Calculated properties

formula	space group	case	theory	remark	result	lab value
Co₂IrNb	P4/mmm	+1.6% biaxial strain in the (110) plane, other dimensions held	HSEsol	without LO-TO splitting	highest optical phonon frequency at Γ 257 cm^-1	-
Nb₅TiC₃	P31m	-	DFT-r2SCAN	-	computed VBM–CBM gap 0.00 eV	-
MnCd₂S₃	P6₃mc	+3% biaxial strain in the (11-20) plane, other dimensions held	DFT-r2SCAN	not the ground state	frequency of the lowest Γ-point optical mode (negative values denote imaginary frequencies) 28.10 cm^-1	-
AuK₂Br₂Cl₂	Cmmm	-0.5% biaxial strain in the (001) plane	optB86b-vdW	-	V/N 30.2 Å3/atom	-
GaAgPt₂	P4/mmm	-	LAK	-	mean density of states in a window of roughly ±0.2 eV centred on EF 0.216 states/eV per atom; mean carrier speed at the Fermi energy 11.13 10⁵ m/s	-
NbRu2Pt	P4/mmm	-	PET-OMat-S (machine-learned potential)	-	V/N 15.1 Å3/atom	-
In3AlAs2Sb2	P3m1	+1% uniaxial strain along [0001]	PET-OMAD-S (machine-learned potential)	-	total energy per atom referenced to zero strain 0.711 meV per atom; uniaxial tensile stress (negative in compression) 0.783 GPa	-
AsSeI	P2₁/m	-	r²SCAN+D3(BJ)	-	highest Γ-point phonon frequency of the simulation cell 248.9 cm^-1	-
Sc₂Si	P3̄m1	-	HISS	-	computed VBM–CBM gap 0.00 eV	-
VNb3C2N2	P4/mmm	-	PET-OMat-S (machine-learned potential)	without LO-TO splitting	highest optical phonon frequency at Γ 585 cm^-1	-
Hf2WAl3	R-3m	-	HISS	-	C33 310.0 GPa; C44 131.7 GPa; Hill-averaged Poisson ratio 0.212; polycrystalline longitudinal sound velocity 5.628 km s⁻¹; isotropic aggregate VS 3.401 km s⁻¹; Debye temperature derived from elastic moduli 432.3 K	-
In₄P₂NSb	P3m1	-	optB88-vdW	-	mean density of states in a window of roughly ±0.2 eV centred on EF 0.112 states/eV per atom	-
RuCoNbSi₂	I4̄m2	on the lattice of NbCoNiSi2	DFT-HSE06	-	computed VBM–CBM gap 0.00 eV	-
Co2C	Pnnm	+2.4% uniaxial strain along [100], other dimensions held	r²SCAN+rVV10	-	mean density of states in a window of roughly ±0.2 eV centred on EF 0.956 states/eV per atom; total energy per atom referenced to zero strain 5.918 meV per atom; uniaxial tensile stress (negative in compression) 8.815 GPa	-
Nb₂ZrN₃	P4/nmm	-	PET-OMat-S (machine-learned potential)	-	V/N 11.5 Å3/atom	-
PtNiMnSc	F4̄3m	-	DFT (LDA)	-	formation enthalpy -0.39 eV atom⁻¹	-
BAl4As4Sb	Imm2	-	PET-OMAD-S (machine-learned potential)	-	V/N 22.0 Å3/atom	-
Ti3VC2P2	P3m1	-	DFT-PBEsol	-	C33 384.7 GPa; C44 203.5 GPa; Hill-averaged Poisson ratio 0.258; polycrystalline longitudinal sound velocity 8.695 km s⁻¹; isotropic aggregate VS 4.965 km s⁻¹; Debye temperature derived from elastic moduli 720.9 K	-
PbLiCsF₆	P312	-	r²SCAN+rVV10	doubtful	hole effective mass mh* harmonically averaged over directions 2.821 m0	-
wurtzite MgSe	P63mc	-3% biaxial strain in the (10-10) plane	r²SCAN+rVV10	-	V/N 25.2 Å3/atom	-
Al₂AgCo₂	C2/m	-	HSEsol	-	computed VBM–CBM gap 0.00 eV	-
ZrTi2N3	R32	-	DFT-r2SCAN	-	V/N 10.4 Å3/atom	-
Pd₃NbMg₂	P4/mmm	-	DFT-r2SCAN	-	frequency of the lowest Γ-point optical mode (negative values denote imaginary frequencies) 83.93 cm^-1	-
InCuTe₂	R3m	-	MS-B86bl	doubtful: it includes the strain energy of another functional's geometry	energy difference ΔE with respect to the I4̄2d phase 46.98 meV per atom	-
HfNbGe2	Imm2	-	MS-PBEl	-	mean density of states in a window of roughly ±0.2 eV centred on EF 0.835 states/eV per atom; mean carrier speed at the Fermi energy 2.501 10⁵ m/s	-
AuLaSi	I4̄m2	-	DFT-HSE06	-	mean density of states in a window of roughly ±0.2 eV centred on EF 0.454 states/eV per atom	-
La4Pt4MgCd	C2/m	-	PET-MAD-S 1.6 (machine-learned potential)	-	compression modulus 73 GPa	-
1T-CrS₂	-	-	rVV10	-	V/N 17.7 Å3/atom	-
zinc-blende MgTe	-	-	evGW0@r²SCAN	-	computed VBM–CBM gap 3.96 eV	band gap 3.67 eV (2 K)
c-TiS₂	-	-2.25% biaxial strain in the (110) plane	DFT-PBEsol	without LO-TO splitting	highest optical phonon frequency at Γ 391 cm^-1	-
ZnCuSr₂	R3m	on the lattice of Ba2CuZn	rVV10	without LO-TO splitting	highest optical phonon frequency at Γ 137 cm^-1	-
AlZnLa	Ima2	-	r²SCAN+rVV10	-	mean density of states in a window of roughly ±0.2 eV centred on EF 0.372 states/eV per atom	-